Simulation summary

| Compound | Space group | System | Theory | Remark | Result | experiment |
|---|---|---|---|---|---|---|
| H₃NNaO₃P | P6₃ | Ag_Na defect, 1-in-6 replacement | DFT (r2SCAN) | - | substitution energy E_sub 3.59 eV | - |
| Al₃Fe₂Mn | - | thin (101)-oriented layer, t_film ≈ 8 Å, surface ∥ parent {310}_cubic, outermost Al → Cd | DFT-PBEsol | doubtful | spin polarization near E_F -59.24 % | - |
| NbP₄Ta₃(100) surface | Imm2 | slab thickness = 8.2 Å | r²SCAN+SOC | - | calculated E_g 0.00 eV | - |
| CuGaHg₂Te₄ | I-42m | Sb_Te defect, 1-in-16 replacement | DFT-PBEsol | - | substitution energy E_sub 0.68 eV | - |
| GdMnSb2O8 | P2 | - | DFT-PBEsol | doubtful: the cell and its end members may not have kept one structure | mixing enthalpy with respect to P2/c GdSbO₄ and P2/c MnSbO₄ 59.79 meV atom⁻¹ | - |
| YC (yttrium monocarbide) | C2/m | (010) surface plane, slab thickness = 7.0 Å | hybrid DFT (HSE06) | - | near-Fermi-level density of states (DOS, window half-width ≈ 0.2 eV) 0.395 states/eV per atom | - |
| N₃Nb₂Ti(11-20) surface | P-6m2 | slab thickness = 8.7 Å | r²SCAN+D3(BJ)+SOC | - | vacuum work function 4.03 eV | - |
| AgClCs₂(001) surface | Cmcm | slab thickness = 9.8 Å | DFT (r2SCAN) | - | VBM depth below vacuum 2.01 eV | - |
| Zn3CdSSe2Te | Pm | - | DFT-PBEsol | - | avg. distance from Cd to its 4 NNs 2.602 Å; avg. distance from Zn to its 4 NNs 2.480 Å | - |
| CsPbTlBr6 | P312 | (11-20) surface, 7.5 Å film | DFT (r2SCAN) | - | electron affinity 4.76 eV | - |
| CeMg | Pm-3m | - | PET-OMat-S (machine-learned potential) | - | average volume per atom 28.0 Å³/atom | volume 29.61 Å³/atom (diffraction) |
| Sc₂Te₃ (scandium sesquitelluride) | R-3 | (10-10) surface plane, slab thickness = 8.1 Å | SCAN | - | electron affinity 4.57 eV | - |
| SnGe8Si3 | P3m1 | As substituting for Ge (site 1 of 8), 1 in 32 | r²SCAN+rVV10 | - | substitution energy E_sub 0.45 eV | - |
| SnGe | R3m | neutral Ge interstitial, 32-atom cell, Sn-rich | rSCAN | doubtful: it includes the strain energy of another functional's geometry | defect formation enthalpy ΔH_f 2.85 eV | - |
| AlPd₂Sr(010) surface | Pmmn | slab thickness = 10.3 Å | mBEEF | doubtful | near-Fermi-level density of states (DOS, window half-width ≈ 0.2 eV) 0.366 states/eV per atom | - |
| C₄Mo₂TiZr(010) surface | C2/m | slab thickness = 7.7 Å | HISS | doubtful: it includes the strain energy of another functional's geometry | surface formation energy 3.29 J m⁻² | - |